Computed values

- SnGe7 [Amm2], +2% uniaxial strain along [100]: LAK DOS near E$_{F}$ (about ±0.2 eV) 0.011 states/eV per atom
- InBP$_{2}$ [R3m]: DFT-r2SCAN lowest zone-center optical phonon frequency (negative if imaginary) 96.74 cm⁻¹
- Fe$_{6}$MgO$_{8}$ [Fm$\bar{3}$m]: PBE+U lattice constant a 9.412 Å
- VTiSi2 [Cmmm], -1.5% uniaxial strain along [001]: DFT (LDA) volume per atom 13.1 Å3/atom
- ε-FeSi [P213], +2% biaxial strain in the (111) plane: PET-MAD-S 1.6 (machine-learned potential) lowest zone-center optical phonon frequency (negative if imaginary) 198.4 cm⁻¹
- Cr3MoO12 [P4]: DFT-PBE (remark: doubtful) DOS near E$_{F}$ (about ±0.4 eV) 0.095 states/eV per atom
- Mo$_{3}$W$_{2}$TaN$_{6}$ [P3m1], ε$_{biax}$ = -0.75% in the (11$\bar{2}$0) plane: rSCAN DOS near E$_{F}$ (about ±0.4 eV) 0.653 states/eV per atom
- Cr$_{2}$HfN$_{3}$ [I4/mmm]: MACE-MPA-0 (machine-learned potential) Voigt–Reuss–Hill shear modulus 62.16 GPa, modulus of elasticity (Hill average) 167.0 GPa, single-crystal elastic constant C11 358.3 GPa, single-crystal elastic constant C12 193.0 GPa, single-crystal elastic constant C13 133.9 GPa, single-crystal elastic constant C33 158.5 GPa
- MoTaS$_{4}$ [P$\bar{6}$m2]: DFT (LDA) DOS near E$_{F}$ (about ±0.2 eV) 0.390 states/eV per atom
- ordered Hf$_{0.5}$Ti$_{0.5}$S$_{2}$ [P2$_{1}$/m]: DFT-r2SCAN heat of formation -1.56 eV/atom
- Al$_{2}$NP [R3m], +1% strain along [11$\bar{2}$0], no Poisson relaxation: PBE+D3(BJ) lowest zone-center optical phonon frequency (negative if imaginary) 150.2 cm⁻¹
- ordered CoGe$_{0.625}$Si$_{0.375}$ [R3], under an applied pressure of 9 GPa: LAK volume per atom 11.3 Å3/atom
- pyrophanite (MnTiO3) [R-3], +2% uniaxial strain along [0001], other dimensions held: rigid-ion Morse (force field) E$_{strain}$ 3.099 meV/atom, σ (uniaxial, tension positive) 4.380 GPa
- MgGeZn2O4 [P3m1]: DFT-PBE calculated E$_{g}$ (direct) 1.357 eV
- ordered CdS$_{0.5}$Te$_{0.5}$ [P3m1]: PET-OMAD-S (machine-learned potential) Voigt–Reuss–Hill shear modulus 11.95 GPa, modulus of elasticity (Hill average) 33.08 GPa, single-crystal elastic constant C11 65.65 GPa, single-crystal elastic constant C12 39.42 GPa, single-crystal elastic constant C13 34.32 GPa, single-crystal elastic constant C33 79.68 GPa
- TiVSi$_{4}$ [F222]: DFT-PBE volume per atom 13.4 Å3/atom
- MgScSe2I [I-4m2], +2.25% shear strain between [001] and [100]: DFT-PBEsol mean nearest-neighbour distance 2.647 Å, shortest I nearest-neighbour distance 3.004 Å, maximum distance from I to its first-shell neighbors 3.021 Å
- Zn$_{3}$Cd$_{3}$S$_{5}$Se [Cm]: DFT-PBE calculated E$_{g}$ (direct) 1.374 eV
- Ti4SSe7 [P3m1]: rev-vdW-DF2 mass density 5.085 g/cm^3, mean nearest-neighbour distance 2.532 Å, lattice constant a 3.502 Å, c-axis length 23.86 Å, mean distance between the titanium site and the 6 closest atoms 2.538 Å
- ordered Nb$_{0.8}$Ta$_{0.2}$N [P$\bar{6}$m2], under uniaxial strain of +2% in the [0001] direction: DFT-PBEsol DOS near E$_{F}$ (about ±0.2 eV) 0.082 states/eV per atom, E$_{strain}$ 9.602 meV/atom, σ (uniaxial, tension positive) 14.67 GPa
- LaNbO4 [P-4m2], on the lattice of YNbO4: DFT-HSE06 calculated E$_{g}$ (direct) 2.784 eV; vs experiment: unstrained LaNbO4 (monoclinic fergusonite, C2/c): band gap 4.35 eV (powder, UV-vis diffuse reflectance)
- CdZnO2 [P3m1], -1.5% biaxial strain in the (0001) plane: DFT-HSE06 calculated E$_{g}$ (direct) 0.844 eV
- Ni$_{2}$TeSe$_{2}$O$_{8}$ [C2/c]: PBE+U magnetization M 0.00 μ_B/atom
- 3C-SiC [F$\bar{4}$3m]: GW (G0W0 from PBE) calculated E$_{g}$ (direct) 5.566 eV; vs experiment: smallest direct gap 6.0 eV (cubic, 300 K)